{"compound": "Y3ZrCo6Al2", "space_group": "R3m", "method": "PET-OMat-S (machine-learned potential)", "cell volume per atom [Å³ per atom]": 15.6}
{"compound": "LaFeF6", "space_group": "Fm-3m", "system": "(110)-plane biaxial strain: -1.6%", "method": "GGA-PBEsol", "cell volume per atom [Å³ per atom]": 18.9}
{"compound": "FrAu2CuSe2", "space_group": "C2/m", "method": "r²SCAN", "cell volume per atom [Å³ per atom]": 32.4}
{"compound": "K2PbSe2O8", "space_group": "R-3m", "method": "GGA-PBEsol", "calculated band gap [eV]": 3.50}
{"compound": "Zn4SSe3", "space_group": "P3m1", "system": "(0001)-plane biaxial strain: -1%", "method": "r²SCAN", "static dielectric constant ε_0": 8.9}
{"compound": "SnSi3", "space_group": "R3m", "system": "+1.6% biaxial strain in the (0001) plane, other dimensions held", "method": "HSE", "calculated band gap [eV]": 0.80}
{"compound": "ZrTi2Te6", "space_group": "P-31m", "method": "r²SCAN+rVV10", "bulk elastic modulus [GPa]": 30}
{"compound": "YPdAs", "space_group": "P63mc", "method": "WC", "formation energy per atom [eV/atom]": -1.21}
{"compound": "NaYS2", "space_group": "P-3m1", "lab value": "NaYS2 (R-3m): volume = 22.49 Å³/atom (302 K, diffraction)", "method": "HSE", "cell volume per atom [Å³ per atom]": 23.1}
{"compound": "SrCaSb4", "space_group": "P-1", "system": "(001)-plane biaxial strain: -0.5%", "method": "r²SCAN+rVV10", "N(E) within ~0.4 eV of E_F [states/eV per atom]": 0.253, "E(ε) − E(0) [meV/atom]": 0.358, "mean in-plane stress (negative in compression) [GPa]": -0.431}
{"compound": "cubic Ca2Sn", "system": "-1% axial strain in the [001] direction", "method": "BLYP+D3", "E(ε) − E(0) [meV/atom]": 0.583, "axial stress under uniaxial loading (tensile positive) [GPa]": -0.550}
{"compound": "YCoSi", "space_group": "P4/nmm", "method": "OFR2", "N(E) within ~0.2 eV of E_F [states/eV per atom]": 0.703, "spin polarisation near the Fermi level [%]": 21.53, "largest local magnetic moment (spin contribution) [Bohr magnetons]": 0.115}
{"compound": "Ag2La3In", "space_group": "P4/mmm", "method": "SevenNet-0 (machine-learned potential)", "lowest zone-center optical phonon frequency (negative if imaginary) [cm^-1]": 32.29}
{"compound": "AgIn2S3I", "space_group": "Cm", "method": "HSE", "remark": "without LO-TO splitting", "highest Γ-point phonon frequency [cm^-1]": 328}
{"compound": "Ta2NbSi2", "space_group": "P4/mbm", "method": "PET-OMAD-S (machine-learned potential)", "cell volume per atom [Å³ per atom]": 15.5}
{"compound": "MgTiZnGa", "space_group": "Pmmm", "method": "mBEEF", "cell volume per atom [Å³ per atom]": 16.0}
{"compound": "MoNiGe", "space_group": "Imma", "method": "r²SCAN", "mass density [g/cm^3]": 9.683, "mean nearest-neighbour distance [Å]": 2.497, "unit cell dimension a [Å]": 4.734, "b lattice parameter [Å]": 4.988, "lattice parameter c [Å]": 6.602, "average Ge-site bond length (6 nearest neighbors) [Å]": 2.420}
{"compound": "CsMgTlF4", "space_group": "I4mm", "method": "HSE", "calculated direct band gap [eV]": 5.592, "hole effective mass (harmonic mean over directions) [m0]": 1.240, "G_H [GPa]": 12.55, "E_VRH [GPa]": 32.95, "C11 [GPa]": 66.86, "C12 [GPa]": 27.55}
{"compound": "Ag3Ga", "space_group": "Pm-3m", "system": "(111)-plane biaxial strain: +0.8%", "method": "r²SCAN", "unit cell dimension a [Å]": 4.087, "mass density [g/cm^3]": 9.571, "mean nearest-neighbour distance [Å]": 2.875, "shortest Ga nearest-neighbour distance [Å]": 2.875, "longest Ga–X distance (X = first-shell neighbor) [Å]": 2.905, "relative change in the (111) interplanar spacing [%]": -0.776}
{"compound": "CaMgZn2Al", "space_group": "I-4m2", "system": "-1.5% biaxial strain in the (001) plane", "method": "LDA", "N(E) within ~0.2 eV of E_F [states/eV per atom]": 0.509}
{"compound": "MgRh2NiC", "space_group": "P4/mmm", "system": "(110)-plane biaxial strain: -0.8%", "method": "HISS", "calculated band gap [eV]": 0.00}
{"compound": "Ni2Cu2Al", "space_group": "I4/mmm", "system": "(001)-plane biaxial strain: -2%", "method": "PET-OMat-S (machine-learned potential)", "lowest zone-center optical phonon frequency (negative if imaginary) [cm^-1]": 146.4}
{"compound": "Sc6In2O", "space_group": "Fm-3m", "method": "PET-OMAD-S (machine-learned potential)", "cell volume per atom [Å³ per atom]": 19.4}
{"compound": "Ta2Pd", "space_group": "P4/nmm", "system": "at 2 GPa", "method": "optB86b-vdW", "cell volume per atom [Å³ per atom]": 16.7}